DFT results

C28H32ZnO9 (C2); HSE06+D3; average volume per atom: 9.0 Å3/atom
rhombohedral Al7As4Sb3 (R3, No. 146), uniaxially strained by +2.4% along [0001]; LAK; m_h* (harmonic average over directions): 0.264 m₀
FePt5 (Cmmm), spins alternating (010) planes; DFT-r2SCAN; magnetic moment: 0.00 μ_B/atom
CsCl-type GaIr (Pm-3m, No. 221); DFT-r2SCAN; computed band gap: 0.00 eV
monoclinic C8H2I4O4 (C2/m, No. 12), pressurized to 4.5 GPa; DFT (LDA); conduction-band effective mass: 1.29 m₀
bcc argon (Im-3m, No. 229); DFT (LDA); computed band gap: 8.36 eV [measured: Ar (solid, Fm-3m): band gap = 14.3 eV (solid, not at room temperature)]
tetragonal Al2Hg2Y (I4/mmm, No. 139); r²SCAN+SOC; E_f: -0.42 eV atom⁻¹
cubic Cu4CoNb (F-43m, No. 216); DFT-PBEsol; electronic DOS in a window of about ±0.2 eV centered on the Fermi energy: 0.416 states/eV per atom
orthorhombic In2Cu2Au7 (Immm, No. 71), +3% (001) biaxial strain; DFT-r2SCAN (remark: doubtful); strain energy: 10.56 meV per atom
monoclinic C2H2N6O4 (P21/c, No. 14), pressurized to 1.5 GPa; r²SCAN+D3(BJ); average volume per atom: 10.0 Å3/atom [measured: C2H2N6O4 (P21/c) at ambient pressure: volume = 11.47 Å³/atom (293 K, diffraction)]
MgLaAlO4 (Aem2); DFT-PBEsol; E_f: -2.97 eV atom⁻¹
triclinic C26H26F2N2S3 (P-1, No. 2); r²SCAN+D3(BJ); conduction-band effective mass: 3.22 m₀
orthorhombic CrTe5 (Cmcm, No. 63); BEEF-vdW; E_f: 0.04 eV atom⁻¹
tetragonal Cd4Rh2Mn (P4/mmm, No. 123); MACE-MPA-0 (machine-learned potential); bulk modulus B: 88 GPa
rhombohedral GaNi2PtSc4 (R-3m, No. 166); HSE12s; computed band gap: 0.00 eV
monoclinic niobium oxydibromide (C2/m, No. 12); rev-vdW-DF2; computed direct gap E_g,dir: 0.748 eV
monoclinic HgAg2SiSTe3 (Cm, No. 8); SevenNet-0 (machine-learned potential); E_f: -0.19 eV atom⁻¹
orthorhombic ZnNiRhMn (Pmmm, No. 47); PBEsol+SOC; magnetic moment: 1.04 μ_B/atom
tetragonal InPt2Ti2Sb (I-42d, No. 122), +1.2% (001) biaxial strain; DFT-r2SCAN; computed direct gap E_g,dir: 0.918 eV
tetragonal Sn2Hg3Se5 (I4/mmm, No. 139); PET-OMat-S (machine-learned potential); elastic stiffness constant C44: 15.14 GPa; ν (Hill average): 0.341; longitudinal wave speed c_L in a polycrystal: 3.066 km s⁻¹; transverse acoustic velocity v_T in polycrystalline form: 1.505 km s⁻¹; Debye temperature derived from elastic moduli: 170.4 K
C12Cl8N4S2 (C2/m); DFT (LDA) (remark: doubtful: it includes the strain energy of another functional's geometry); E_f: 0.16 eV atom⁻¹
NbMoNi2Co4 (Cmmm); SevenNet-0 (machine-learned potential); lowest ω_opt(Γ) (< 0 if imaginary): 91.59 1/cm
cubic krypton (Fm-3m, No. 225); HSE06+D3; computed direct gap E_g,dir: 8.644 eV; m_h* (harmonic average over directions): 2.830 m₀; Voigt–Reuss–Hill shear modulus: 0.88 GPa; Young's modulus E in the Hill approximation: 2.24 GPa; elastic stiffness constant C11: 2.30 GPa; elastic stiffness constant C12: 1.31 GPa [measured: Kr (solid, Fm-3m): band gap = 11.61 eV]
Aurivillius-phase barium bismuth tantalate (I4/mmm, No. 139); DFT-HSE06; computed direct gap E_g,dir: 3.887 eV; median optical excitation energy: 7.967 eV
orthorhombic Ca3PSb (Pmmn, No. 59); DFT-HSE06; strong optical absorption onset E_onset at 10 μm⁻¹: 2.261 eV; 589 nm reflectivity: 31.90 %; n at 589 nm: 3.587; 589 nm extinction coefficient: 0.169; n at 193 nm: 1.448; 193 nm extinction coefficient: 2.051
cubic Ti3MgC (Pm-3m, No. 221); DFT-PBEsol; electronic DOS in a window of about ±0.2 eV centered on the Fermi energy: 0.592 states/eV per atom
Y3Co7Pt2 (R-3m); DFT-PBEsol; E_f: -0.32 eV atom⁻¹
monoclinic PdPt2NiSi4 (Pm, No. 6); DFT-PBEsol; average volume per atom: 14.1 Å3/atom
orthorhombic Ir4Nb3HfCa2 (C222, No. 21), pressurized to 6 GPa; DFT-HSE06; electronic DOS in a window of about ±0.2 eV centered on the Fermi energy: 0.257 states/eV per atom
trigonal PtZr2S6 (P-3m1, No. 164); vdW-DF3-opt1; E_f: -1.32 eV atom⁻¹
cubic perovskite rubidium nickel trifluoride; DFT-r2SCAN; conduction-band effective mass: 2.40 m₀
orthorhombic NiPdPtFe (Pmm2, No. 25), -2.4% (100) biaxial strain; EAM (force field); average volume per atom: 12.6 Å3/atom